Computed values

crystal; space group; system; method; remark; volume [Å³ per atom]; expt.
trigonal Te; -; ε_[11-20] = -0.75%, uniaxial; PBE+rVV10L; -; 33.3; unstrained Te (P3221): volume = 33.77 Å³/atom (diffraction)
Hf3N4; I-43d, no. 220; +1.6% (001) biaxial strain; DFT-PBEsol; -; 15.2; -
HfVN2; P-6m2, no. 187; -; SevenNet-l3i5 (machine-learned potential); -; 10.3; -
CdZnSe2; P-4m2, no. 115; -; MACE-MPA-0 (machine-learned potential); -; 26.8; -
Sr2ZrNbO6; P4/mmm; -; DFT-PBEsol; -; 13.5; -
KSrCO3F; P-6m2, no. 187; -; DFT (LDA); -; 14.9; volume = 16.07 Å³/atom (293 K, diffraction)
Hf3Zr4Ge; Pmm2; -; MACE-MPA-0 (machine-learned potential); -; 21.8; -
TiMn2NbO8; Cmmm, no. 65; -; DFT-PBEsol; not the ground state; 10.1; -
HfZr3O8; C2/m; at 8 GPa; DFT-PBEsol; -; 10.5; -
Al2AsSb; R3m; -; DFT-PBEsol; -; 26.0; -
SnMgSiGeN4; Cm, no. 8; +2% (001) biaxial strain; DFT (r2SCAN); -; 13.0; -
TiSiO4; Cmmm, no. 65; -; SevenNet-l3i5 (machine-learned potential); -; 9.3; -